DFT results

| compound | space group | observed | theory | volume per atom [A^3/atom] |
|---|---|---|---|---|
| La2HfO5 | Pnma | - | r2SCAN meta-GGA | 16.4 |
| bcc SF6 | Im-3m | SF6 (C2/m): volume = 12.64 Å³/atom (diffraction) | rev-vdW-DF2 | 14.4 |
| BaCuBSe3 | P2_1 | - | HSEsol | 24.8 |
| Cu3RuO6 | R-3 | - | r2SCAN meta-GGA | 10.1 |
| Hf3RuOs2 | P4/mmm | - | r2SCAN meta-GGA | 16.9 |
| Nb5VBi | P4/nmm | - | r2SCAN meta-GGA | 19.4 |
| HfV3O8 | Pc | - | r2SCAN+U | 10.6 |
| PbIn8O8 | Fm-3m | - | GGA-PBEsol | 17.8 |
| half-Heusler ScPtBi | - | - | r2SCAN meta-GGA | 22.8 |
| W2Si3O12 | R-3c | - | r2SCAN meta-GGA | 14.3 |
| Cu2Ag2Sn | P2_1/m | - | r2SCAN+rVV10 | 15.8 |
| Li2S | P6_3/mmc | Li2S (Fm-3m): volume = 15.62 Å³/atom (diffraction) | r2SCAN+D4 | 15.4 |
| Pd3PtAl4 | I4/mmm | - | r2SCAN meta-GGA | 14.2 |
| V4Be2C5 | P-3m1 | - | r2SCAN meta-GGA | 8.3 |
| Cu3BO3 | R-3c | - | r2SCAN+U | 11.8 |
| Fe3Ir | Fm-3m | - | r2SCAN meta-GGA | 12.7 |